Simulation summary

According to r²SCAN+D3(BJ), SiBiTe3 (R-3) has a calculated lowest direct band-gap energy E_dir of 1.040 eV. In experiments on SiBiTe3 (R-3), the band gap is 0.25 eV (infrared absorption edge).
According to hybrid DFT (HSE06), MoZnO4 (Cmcm) has a calculated lowest direct band-gap energy E_dir of 5.186 eV. In experiments on MoZnO4 (wolframite, P2/c), the band gap is 3.22 eV.
At the DFT (r2SCAN) level, Sr3GeS (Pm-3m) (remark: doubtful: the gap is so narrow that the bands may be crossed or inverted) shows a calculated lowest direct band-gap energy E_dir of 0.073 eV.
According to DD-r²SCANH+SOC, BaF2 (P4/nmm) (-1.5% strain applied along the [110] axis) has a calculated lowest direct band-gap energy E_dir of 11.24 eV. Experimentally, unstrained BaF2 (fluorite, Fm-3m) has a smallest direct gap of 11.0 eV (single crystal, Γ15-Γ1 interband transition, above exciton peak, reflection spectra).
At the optB88-vdW level, C6H8N2 (P2_1/c) (under 1.5 GPa pressure) shows a calculated lowest direct band-gap energy E_dir of 2.566 eV.
According to PBEsol+D3(BJ), Cd2Mg2RbKCs2Sb4 (Fmm2) has a calculated lowest direct band-gap energy E_dir of 0.307 eV.
According to GW (G0W0@r²SCAN), C6Cl6 (P21/c) has a calculated lowest direct band-gap energy E_dir of 6.045 eV.
According to HSE12s, PbSrO3 (I4/mcm) (keeping the SrRuO3 lattice) has a calculated lowest direct band-gap energy E_dir of 2.391 eV. In experiments on unstrained PbSrO3 (Pnma), the band gap is 1.76 eV (optical).